1. InGa₃O₆ in Cm, -0.8% (100) biaxial strain: DFT-PBEsol atomic volume 11.5 Å³/atom
2. Ga3AlO6 in R3: DFT-r2SCAN atomic volume 9.4 Å³/atom
3. TiNbO₄ in R3̄m: MACE-MPA-0 (machine-learned potential) atomic volume 10.2 Å³/atom
4. CaMg₄Mn in P6̄m2: revPBE atomic volume 25.2 Å³/atom
5. VN in P63/mmc: DFT-PBE atomic volume 8.7 Å³/atom [experimental value: VN (Fm-3m): volume 8.82 Å³/atom (293 K, diffraction)]
6. TiPtSe₄ in P2/m: rev-vdW-DF2 atomic volume 21.7 Å³/atom
7. PtNi₃ in P2/m: MACE-MPA-0 (machine-learned potential) atomic volume 12.5 Å³/atom
8. Ga₄TeSe₃ in P3m1, -1% (0001) biaxial strain: PBE+D3(BJ) atomic volume 25.5 Å³/atom
9. alpha-Sn in Fd-3m: DFT-r2SCAN atomic volume 35.4 Å³/atom [experimental value: volume 34.19 Å³/atom (diffraction)]
10. LuAlP₂ in P3m1: PET-OMAD-S (machine-learned potential) atomic volume 24.2 Å³/atom
11. Y₂Se₂HI in Pmm2, +1.5% (010) biaxial strain: PET-MAD-S 1.6 (machine-learned potential) atomic volume 25.6 Å³/atom
12. SnGe6C in P3m1: GFN1-xTB (tight binding) atomic volume 21.8 Å³/atom
13. NbSi₂C₂Sn in Imm2, pressure: 3 GPa: DFT-r2SCAN atomic volume 14.5 Å³/atom
14. YGaAl₂N₄ in P3m1: PET-OMat-S+D3(BJ) (machine-learned potential) atomic volume 12.4 Å³/atom
15. Sr₃Sn₂O₇ in I4/mmm: rigid-ion Morse (force field) atomic volume 14.4 Å³/atom [experimental value: Sr3Sn2O7 (Cmcm): volume 14.12 Å³/atom (diffraction)]
16. CdSnPSb in R3m, pressure: 6 GPa: SevenNet-0 (machine-learned potential) (remark: doubtful: it relaxed to a cell whose proportions differ from the given one's by over 8%) atomic volume 27.3 Å³/atom